Calculated properties

crystal	symmetry	case	observed	functional	remark	volume per atom [Å^3/atom]
gallium aluminum nitride (Ga2AlN3)	I-4m2, No. 119	2.5 GPa	-	r²SCAN	-	11
sodium nickel oxide (Na2NiO2)	P-3m1, No. 164	-	Na2NiO2 (Cmc21): volume = 11.84 Å³/atom (diffraction)	CHGNet 0.3.0 (machine-learned potential)	doubtful: it relaxed to a cell whose proportions differ from the given one's by over 8%	18
zinc telluride (ZnTe)	P63mc, No. 186	-	ZnTe (F-43m): volume = 28.08 Å³/atom (diffraction)	GGA-PBEsol	-	28
Ca-La compound Ca3La2	R-3m, No. 166	-	-	HSE	-	42
ScInO3	P63/mmc	-	-	HSE	-	13
Nb-V-Cr-Fe compound Nb6V4CrFe	C2/m, No. 12	-	-	r²SCAN	-	15
cesium rubidium tin oxide (CsRbSn2O3)	R-3m, No. 166	-	-	r2SCAN+D3(BJ)	-	24
Ca-Pt-Au-Al compound Ca2Pt5AuAl4	Cmmm, No. 65	uniaxial strain ε = +0.75% along [001]	-	HSE12	-	18
La4Al2O	I4/mmm	-	-	r²SCAN	-	29
yttrium copper silicide (YCu2Si2)	I4/mmm, No. 139	-	-	r2SCAN+rVV10	-	15
half-Heusler MnCoTe	-	uniaxial strain ε = -3% along [111]	-	rMS-RPBEl	-	16
Sr-Bi compound Sr2Bi3	Immm, No. 71	-	Sr2Bi3 (Pnna): volume = 35.03 Å³/atom (diffraction)	r²SCAN	-	36
indium gold oxide (In3AuO6)	P-1, No. 2	-	-	MACE-MPA-0 (machine-learned potential)	-	13
indium gallium antimonide (In4GaSb5)	R3m, No. 160	-	-	HSE	-	34
1T-PdSe2	-	-	PdSe2 (Pbca): volume = 21.20 Å³/atom (diffraction)	r²SCAN	-	21
Ba-Ca-Sr-Mg compound BaCa5Sr3Mg3	Cmm2, No. 35	-	-	SG4	-	40